First-principles data

Calculations on rhombohedral Bi (R-3m) with PET-OMAD-S (machine-learned potential) yield a volume per atom of 34 Å^3/atom. Experiment gives it a volume of 35.07 Å³/atom (78 K, diffraction).
With PBE, we obtain for ordered Ga0.5Al0.5As0.5Sb0.5 (P3m1, trigonal) a volume per atom of 27 Å^3/atom.
Calculations on ordered PtRuGe0.5Si1.5 (Pm, monoclinic) with r²SCAN yield a volume per atom of 14 Å^3/atom.
Calculations on In2GaAl3N6 (P31m, trigonal) (P31m ordered phase, 67% dissimilar pairs) with PBE yield a volume per atom of 13 Å^3/atom.
With PBEsol, we obtain for ZrSi4C3Ge2 (R3m, rhombohedral) (under 9 GPa) (remark: doubtful: the cells may differ in a second way, such as a distortion that only some of them made, so their differences needn't come from the stated change) a volume per atom of 13 Å^3/atom.
Calculations on Na2S (P63/mmc, hexagonal) (under 8 GPa) with LDA yield a volume per atom of 16 Å^3/atom. In experiments on Na2S (Fm-3m) at ambient pressure, the volume is 23.39 Å³/atom (diffraction).
With PBE, we obtain for Sn3SiGe2 (Imm2, orthorhombic) (+2% equibiaxial strain in (001)) a volume per atom of 30 Å^3/atom.
Calculations on 2H delafossite CuAlO2 with LDA yield a volume per atom of 10 Å^3/atom. Experiment gives it a volume of 9.99 Å³/atom (diffraction).
With PBE+D3(BJ), we obtain for NbHfSe2Te2 (P-6m2, hexagonal) (under 3 GPa) a volume per atom of 23 Å^3/atom.
Calculations on LaPt5 (P6/mmm, hexagonal) with PBEsol yield a volume per atom of 18 Å^3/atom. In the lab, it shows a volume of 18.42 Å³/atom (diffraction).
Calculations on sulvanite Cu3VS4 (P-43m, cubic) with MACE-MPA-0+D3(BJ) (machine-learned potential) yield a volume per atom of 19 Å^3/atom. As measured, Cu3VS4 (P-43m) has a volume of 19.59 Å³/atom (diffraction).
Calculations on BaCa2Ti3O9 (Cmmm, orthorhombic) (+0.5% equibiaxial strain in (100)) with PET-OMat-S (machine-learned potential) yield a volume per atom of 12 Å^3/atom.
Calculations on AlW3 (Fm-3m) with RPBE yield a volume per atom of 16 Å^3/atom.
With PBE, we obtain for MgZn2O3 (P3m1, trigonal) (-1.5% equibiaxial strain in (0001)) a volume per atom of 12 Å^3/atom.
With WC, we obtain for rhombohedral BaTiO3 (R3m) (+4.5% biaxial strain in the (0001) plane) a volume per atom of 14 Å^3/atom. Experimentally, unstrained BaTiO3 (R3m) has a volume of 12.84 Å³/atom (diffraction).
Calculations on SrTiO3 (Amm2) (-3% uniaxial strain along [001]) with PET-MAD-S 1.6 (machine-learned potential) yield a volume per atom of 12 Å^3/atom. In the lab, unstrained SrTiO3 (Pm-3m) shows a volume of 11.91 Å³/atom (diffraction).
With PET-OMat-S (machine-learned potential), we obtain for Pb2CoZnS4 (P4/mmm, tetragonal) a volume per atom of 26 Å^3/atom.
With PBEsol, we obtain for Ta2Nb4AsP5 (Imm2, orthorhombic) (+3% axial strain in the [001] direction) a volume per atom of 16 Å^3/atom.
Calculations on CdZnSnO4 (Pmma, orthorhombic) (+1.6% equibiaxial strain in (001)) with PBE yield a volume per atom of 14 Å^3/atom.
Calculations on ordered CdS0.2Se0.4Te0.4 (R3m, rhombohedral) with revPBE yield a volume per atom of 32 Å^3/atom.
With r²SCAN, we obtain for ε-TiH2 (I4/mmm) (+0.8% biaxial strain in the (001) plane) a volume per atom of 7 Å^3/atom. In experiments on unstrained TiH2 (I4/mmm), the volume is 7.25 Å³/atom (diffraction).
With GFN1-xTB (tight binding), we obtain for ordered Si0.75Sn0.25 (P-4m2, tetragonal) (+1.6% equibiaxial strain in (001)) a volume per atom of 24 Å^3/atom.
Calculations on Pb4SnS3Te2 (I4mm, tetragonal) with LDA yield a volume per atom of 28 Å^3/atom.
Calculations on Cu2NF (P-4m2, tetragonal) with revPBE+D3 yield a volume per atom of 12 Å^3/atom.